BaSiSe$_3$ (#12) was studied in HSE06, where its calculated direct gap E$_g$,dir equals 3.305 eV.

CaGaI$_3$ (#12) was studied in HSEsol, where its calculated direct gap E$_g$,dir equals 3.638 eV.

Within HISS, Ga$_4$SiO$_8$(001) surface (#12) (7.5-Å-thick slab) is found to have a calculated direct gap E$_g$,dir of 3.735 eV.

BaMgH$_4$(110) surface (#63) (7.9-Å-thick slab) was studied in PBEsol+D3(BJ), where its calculated direct gap E$_g$,dir equals 2.165 eV.

Within HSEsol, BaHfS$_3$(10$\bar{1}$0) surface (#167) (8.1-Å-thick slab) is found to have a calculated direct gap E$_g$,dir of 2.804 eV.

Within LDA, AgHg2AlS4 (I-42m) is found to have a calculated direct gap E$_g$,dir of 0.359 eV.

A (100)-cut slab of BaMgAsF (approximately 11 Å thick, indexed in the ordered unit cell, with Sb on the outermost As sites) was studied in HISS, where its calculated direct gap E$_g$,dir equals 1.400 eV.

Within OFR2, AgZnGaSe$_3$ (#8) is found to have a calculated direct gap E$_g$,dir of 0.233 eV.

Rb$_2$KOCl(110) surface (#63) (7.9-Å-thick slab) was studied in HSE12s, where its calculated direct gap E$_g$,dir equals 1.690 eV.

Within PBE0@PBE, a 2D sheet of SnSSe (#186) (2-layer-thick film) is found to have a calculated direct gap E$_g$,dir of 2.557 eV.

AcZnAsO(101) surface (#129) (3.8-Å-thick slab) was studied in HSE06, where its calculated direct gap E$_g$,dir equals 2.189 eV.

HfSn3S5Se3 (Pm) was studied in optB88-vdW, where its calculated direct gap E$_g$,dir equals 0.798 eV.

Within HSE06, K$_2$UO$_4$(001) surface (#139) (19.8-Å-thick slab) is found to have a calculated direct gap E$_g$,dir of 4.105 eV.

The (100) surface of GaAl2N3 (I-4m2) (6.3 Å film) was studied in HSE06, where its calculated direct gap E$_g$,dir equals 3.400 eV. Measurements on GaAl2N3 (alloy, P63mc) find a band gap of 4.87 eV (film, optical transmittance and reflectance).

Within HISS, RaF$_2$ (#225) is found to have a calculated direct gap E$_g$,dir of 9.062 eV.

PbGeI$_4$ (#12) was studied in HSE06, where its calculated direct gap E$_g$,dir equals 2.739 eV.